formula & space group & system & experiment & theory & remark & result \\
\hline
ordered W0.5Mo0.5SSe & Cm & neutral antisite sulfur on the tungsten sublattice, 36-atom simulation cell & - & DFT-PBE & - & highest spin magnetic moment among all atomic sites 0.000 μ_B \\
ReO3-type scandium fluoride & - & - & - & DFT-r2SCAN & doubtful & electron effective mass m* 1.62 m₀ \\
N2 O1 Si1 Ti1 & Cc & - & - & r2SCAN+rVV10 & doubtful & harmonic mean of the directional hole effective masses 2.480 m₀ \\
Ge2MnTe4 & R3m & sheet, 2 layers & - & rev-vdW-DF2 & - & net magnetization 0.44 μ_B/atom \\
(11-20)-oriented β-sodium disulfide surface & - & 8.9 Å thick film & - & DFT-r2SCAN & - & mean distance to the closest neighbouring atom 2.449 angstrom; film thickness (nucleus to nucleus) 6.740 angstrom; shortest nearest-neighbor distance 2.146 angstrom \\
Mo6SnS8 & R-3 & Se substituting for S (3-fold site), 12.5% Se & - & revTPSS & doubtful & D(E) averaged from about 0.4 eV below to about 0.4 eV above EF 0.467 states/eV per atom \\
(110)-oriented Al2 Cu1 Mn1 surface & P4/mmm & 6.0 Å thick film & - & DFT-PBE & - & surface energy per unit area 1.48 J/m^2 \\
Sb3As & R3m & - & - & PET-OMat-S (machine-learned potential) & - & largest normal-mode wavenumber at the simulation cell's Brillouin-zone center 179.0 cm^-1 \\
cadmium fluoride (CdF2) & - & (111) thin film, ≈10-Å-thick layer & - & HSE06@PBE & - & calculated lowest direct bandgap 5.399 eV \\
2H-WSSe & - & 2D sheet, thickness of 2 layers & WSSe (P3m1): optical gap = 1.9 eV (film, 1 layer, 0 K, photoluminescence) & DFT-HSE06 & - & calculated bandgap 1.57 eV \\
CuO & P42/mmc & (101) surface, 10.2 Å film & CuO (tenorite, C2/c): work function = 5.3 eV & DFT-PBE & - & work function Φ 5.41 eV \\
(110)-oriented antifluorite potassium oxide surface & - & 11.2 Å thick film & - & PBE+D3(BJ) & - & conduction band minimum below the vacuum level 1.40 eV \\
LiCuS & P63/mmc & - & - & DFT-r2SCAN & - & ΔEf -0.81 eV/atom \\
ordered AlP0.25Sb0.75 & I-42m & - & - & DFT-PBEsol & doubtful & static k value 12.9 \\
In2AlN3 & Imm2 & (010) surface, 20.3 Å film & - & DFT-PBE & - & conduction band minimum below the vacuum level 4.52 eV \\
(10-10)-oriented Li1 Sb1 Te2 surface & P-3m1 & 3.7 Å thick film & - & DFT-HSE06 & - & work function Φ 5.55 eV \\